Ta₂N₂PCl (Pc) | PET-MAD-S 1.6 (machine-learned potential) | bulk modulus 151 GPa
WPt (P4/mmm) | PET-OMat-S (machine-learned potential) | lowest optical phonon at the zone centre (negative if imaginary) 100.5 cm⁻¹
ordered Sn₀.₅Ge₀.₂₅Si₀.₂₅O₂ (P2/m), -3% (001) biaxial strain | GW (G0W0@PBE) | calculated band gap 3.88 eV
NiCuAl₂ (R3m) | PBE | resistivity times mean free path, ρλ (in the basal plane) 9.961 10⁻¹⁶ Ω m² | resistivity times mean free path, ρλ (along c) 10.19 10⁻¹⁶ Ω m²
ordered In₀.₇₅Ga₀.₂₅P₀.₇₅As₀.₂₅ (Imm2), Imm2 atomic arrangement with 50% mixed pairs | PBEsol (remark: doubtful: it includes the strain energy of another functional's geometry) | energy relative to the Pm order -5.126 meV/atom
Ta₃Zn (Pmm2) | vdW-DF-cx | volume 17.0 Å³ per atom
magnesium metagermanate ilmenite, pressurized to 1.5 GPa | revPBE+D3(BJ) | calculated band gap 3.78 eV [measured: MgGeO3 (Pbca) at ambient pressure: optical gap = 5.68 eV (polycrystal, 295 K, diffuse reflectance)]
HfTi3S8 (I-42m) | PET-OMat-S (machine-learned potential) | lowest optical phonon at the zone centre (negative if imaginary) -97.26 cm⁻¹
Zr₆Co₆Ni₁₇ (Fm-3m) | PBE | net moment 0.31 μB per atom
HfSiS (P4/nmm) | r2SCAN | bulk modulus 141 GPa
Ge2CoZnS4 (P4/mmm) | PBEsol | energy of formation 0.04 eV per atom
MgSnN₂ (magnesium tin nitride) (P3m1), same cell size and shape as MgGeN₂ | HSE06 | calculated band gap 1.53 eV [measured: unstrained MgSnN2 (alloy, Fm-3m): band gap = 2.3 eV]
Bi₃AlO₆ (Imm2) | PBE | hole mass (harmonic mean over directions) 0.884 m_e
Lu₂CuS₄ (I4/mmm) | SevenNet-0 (machine-learned potential) | energy of formation -1.20 eV per atom
ordered Mg₀.₅Zn₀.₅O (R-3m) | optB88-vdW | volume 9.9 Å³ per atom
AlCu (Pm-3m) | EAM (force field) | energy relative to the C2/m structure 71.52 meV/atom